crystal, symmetry, system, theory, remark, result, experiment
CoNiCuSn, "P2_1/m, #11", +0.75% uniaxial deformation along [001], PBE, -, total magnetic moment per atom 0.3 μB per atom, -
antifluorite diberyllium carbide, -, +3% axial strain along [110] at fixed cross-section, PW91, -, calculated E_g 1.0 eV, -
V2CN, P4/mmm, at 8 GPa, PBEsol, -, volume per atom 8 Å³/atom, -
GaAlAsSb, "P3m1, #156", -, PET-MAD-S 1.6 (machine-learned potential), -, lowest optical phonon frequency at Γ (imaginary shown as negative) 61.56 1/cm, -
NaLi2H3, "P-3m1, #164", -, PBEsol, -, calculated E_g 3.6 eV, -
heptascandium decachloride (Sc7Cl10), "C2/m, #12", -0.5% biaxial strain parallel to (001), PBEsol, -, calculated E_g 0.0 eV, -
Sr2CaTi3O9, "Cmmm, #65", -, PBE, doubtful: it includes the strain energy of another functional's geometry, enthalpy of formation -3.1 eV per atom, -
fcc iridium, -, -, rSCAN, -, average DOS within approximately ±0.2 eV of the Fermi level 0.875 states/eV per atom; average v_F 8.273 10⁵ m/s, -
BiSbSe2Te, "R3m, #160", -, LDA (VWN), -, "calculated direct gap E_g,dir 0.266 eV", "BiSbSe2Te (tetradymite solid solution, R-3m): band gap = 0.3 eV (77 K, scanning tunneling spectroscopy)"
zirconium chloronitride (ZrNCl), -, "ultrathin sheet, uniaxial strain ε_yy = +1.5%, y in-plane and ⊥ shortest lattice vector", PBE0@PBE, -, ionization potential 7.8 eV, -
RbGd3F10, "Fm-3m, #225", -, PBE+U, -, enthalpy of formation -4.2 eV per atom, -
B2NP, P3m1, -, PBE, -, lowest optical phonon frequency at Γ (imaginary shown as negative) 275.3 1/cm, -